Calculated properties

When GeSiAs2 (Pm) (carriers: electrons) is calculated with HSE06 (remark: or more), the HSE06 electron effective mass along the heaviest direction is 50 m_0.
We ran r2SCAN+rVV10 on SnS (P4̄3m, #215) and found that its theoretical density is 4.91 g/cm3, its E_compound − E_competing phases is 80 meV/atom and its crystal binding energy relative to isolated atoms is 3.71 eV per atom. Experimentally, SnS (Pnma) has a cohesive energy of 682 kJ/mol (heats of formation). Experimentally, SnS (orthorhombic, Pnma) has a density of 5.08 g/cm³.
When TlI₃ (P3̄c1, #165) is calculated with r2SCAN+rVV10, the theoretical density is 6.33 g/cm3, the E_compound − E_competing phases is 13 meV/atom and the crystal binding energy relative to isolated atoms is 2.02 eV per atom.
We ran r2SCAN on Ti₃V₂Sn₃ (P6₃/mcm, #193) and found that its highest magnetic moment on any atom is 1.74 Bohr magnetons, its saturation magnetization is 0.00 T, its abs(P(EF)) is 0.00 % and its ferromagnetic stabilization energy relative to the lowest competing magnetic order is -187 meV per magnetic atom.
When La₂Cu₃Al₅ (P4mm, #99) is calculated with r2SCAN, the bulk resistivity at room temperature is 19.7 uOhm cm.
When a (111)-oriented surface of CaMnSb₃ (Pbcm, #57) is calculated with r2SCAN, the E_vac − EF is 4.63 eV.
We ran Boltzmann equation in PET-MAD, on a structure that the potential relaxed and DFT didn't on SrMg₂TeO₆ (C2/m, #12) (temperature: 300) and found that its fractional contribution of the wave-like channel to κph at T = 300 K from the BTE using a machine-learning potential (MLP) is 3.22 %, its proportion of heat-carrying phonon scattering due to 4-phonon interactions at 300 K (Peierls-Boltzmann equation, machine-learning force field) is 3.8 %, its phonon mean free path at which the normalized cumulative κL reaches 0.5 (BTE with an MLFF, T = 300 K) is 19.8 nm, its MLIP lattice thermal conductivity in the a direction at 300 K from the phonon BTE is 9.88 W m⁻¹ K⁻¹, its lattice contribution to the thermal conductivity along b at 300 K (Boltzmann transport, ML interatomic potential) is 7.58 W m⁻¹ K⁻¹ and its lattice thermal conductivity along [001] at 300 K obtained by solving the BTE with MLIP force constants is 5.70 W m⁻¹ K⁻¹.
We ran r2SCAN on LiZr₃C₂ON (P4/mmm, #123) and found that its theoretical density is 5.77 g/cm3, its E_compound − E_competing phases is 149 meV/atom, its crystal binding energy relative to isolated atoms is 6.75 eV per atom and its total density of states (TDOS) at EF is 0.09 per eV per atom.
We ran strained cells' levels (r2SCAN, without spin-orbit coupling) on BaSrBiI (R3m, #160) (temperature: 900, bands: hse06, carriers: electrons, doping: 19) and found that its electron deformation potential is 3.1 eV.
We ran r2SCAN on Ti₆Si₂P (P6̄2m, #189) and found that its elastic shear modulus is 94 GPa and its E is 235 GPa.
We ran r2SCAN, with independent particles on MoOs6 (P63/m) and found that its film extinction coefficient at 193 nm is 3.11 and its thin-film refractive index (n) at λ = 193 nm is 1.18.
When Li₂In₃AlGe₂Sb₂ (C2, #5) is calculated with r2SCAN, the cell volume per atom is 25.5 Å^3/atom.
When YScTe2SeS (P1) is calculated with r2SCAN, the bulk modulus K is 49 GPa.
When Ni3O4 (Fd-3m) is calculated with r2SCAN, the E_form is -1.13 eV per atom.
We ran r2SCAN+rVV10, from the Fermi surface on InSn (P4/mmm) and found that its mean plasma energy ħω_p is 10.39 eV.
We ran r2SCAN on HfNb₃V₇Mo (R3m, #160) and found that its cell volume per atom is 15.6 Å^3/atom.
We ran r2SCAN on La₂Ni₂In (P4/mbm, #127) and found that its average interband ε2 from 800 to 2500 nm is 41.4, its mean absorption cross section per unit volume of a small sphere in water at wavelengths from 700 to 1350 nm is 5.3 μm² per μm³ and its mean absorption cross section per unit volume of a small sphere in water at wavelengths from 400 to 700 nm is 17.2 μm² per μm³.
When SrSn₄Te₅ (I4, #79) is calculated with r2SCAN+rVV10, the bulk modulus K is 37 GPa.
When a (111)-oriented surface of Ca₆CBi₂ (P4/mmm, #123) is calculated with r2SCAN, the surface energy γ is 0.77 J/m².
We ran r2SCAN on Cu₃Ag₃Sn₂ (P6̄m2, #187) and found that its total magnetic moment per atom is 0.00 μB/atom.
We ran r2SCAN on a (121)-oriented surface of LiGa₂ (Imma, #74) and found that its E_vac − EF is 3.87 eV.
When NaNiCr(PO4)2 (Cm) is calculated with r2SCAN+U, the elastic shear modulus is 54 GPa and the E is 136 GPa.
We ran r2SCAN on Pb₃LaTiNb₃O₁₄ (P1, #1) and found that its elastic shear modulus is 44 GPa and its E is 119 GPa.
When Mg2SiO4 (Fd-3m) is calculated with r2SCAN, quasi-harmonic to first order, the mean linear thermal expansion coefficient at 300 K from r2SCAN is 6.6 ×10⁻⁶ K⁻¹, the linear thermal expansivity α averaged from 300 K to 1000 K using the r2SCAN meta-GGA is 8.6 ×10⁻⁶ K⁻¹, the Grüneisen γ (300 K, r²SCAN) is 1.27 and the (∂P/∂T)_V at 300 K (r2SCAN) is 3.67 MPa/K. In experiments on it, the linear thermal expansion coefficient is 10.2 10⁻⁶/K (293 to 973 K, X-ray powder diffraction) and the Grüneisen parameter is 1.2 (spinel, thermodynamic, from measured Cp).